In experiments on undoped Bi4Si3O12 (I-43d), the optical gap is 4.35 eV (single crystal, transmission cut-off wavelength). At the DFT-PBEsol level, Se substituting for O in Bi4Si3O12 [I-43d] (1 in 24) shows a calculated maximum gap around the Fermi energy of 3.122 eV and a calculated energy of the lowest unoccupied state relative to the highest occupied state of 3.122 eV.
At the DFT-HSE06 level, silver indium gallium telluride (AgInGa4Te8) [C2] shows a calculated maximum gap around the Fermi energy of 0.929 eV and a calculated energy of the lowest unoccupied state relative to the highest occupied state of 0.929 eV.
At the DFT-HSE06 level, BeP2Si [I-42d] shows a calculated maximum gap around the Fermi energy of 1.885 eV and a calculated energy of the lowest unoccupied state relative to the highest occupied state of 1.885 eV.
In experiments on undoped Ag2CO3 (monoclinic, P21/m), the band gap is 2.36 eV (powder, UV-vis diffuse reflectance). According to r²SCAN+D3(BJ), a Lu-for-Ag substitution (Lu_{Ag}) in disilver carbonate (Ag2CO3) [P2_1/m] (12.5% Lu substitution) has a calculated maximum gap around the Fermi energy of 0.931 eV and a calculated energy of the lowest unoccupied state relative to the highest occupied state of 0.931 eV.
According to DFT-HSE06, a Pb-for-In substitution (Pb_{In}) in indium gallium aluminum antimonide (InGa2AlSb4) [P-4m2] (1 in every 4 substituted) has a calculated maximum gap around the Fermi energy of 0.350 eV and a calculated energy of the lowest unoccupied state relative to the highest occupied state of 0.000 eV.
At the r²SCAN+D3(BJ)-ATM level, an O-for-Cl substitution (O_{Cl}) in ClCuH3N [I2_13] (1 in every 8 substituted) shows a calculated maximum gap around the Fermi energy of 2.595 eV and a calculated energy of the lowest unoccupied state relative to the highest occupied state of 0.000 eV.
According to DFT-PBEsol, the neutral Zn vacancy (V_{Zn}) (site 2 of 3) in magnesium cadmium zinc telluride (Mg2CdZn3Te6) [P1] (24-atom host supercell) has a calculated maximum gap around the Fermi energy of 1.364 eV and a calculated energy of the lowest unoccupied state relative to the highest occupied state of 0.000 eV.
At the DFT-r2SCAN level, a Te-for-I substitution (Te_{I}) in Br3Cu2HgI [P1] (1 in every 5 substituted) shows a calculated maximum gap around the Fermi energy of 0.455 eV and a calculated energy of the lowest unoccupied state relative to the highest occupied state of 0.058 eV.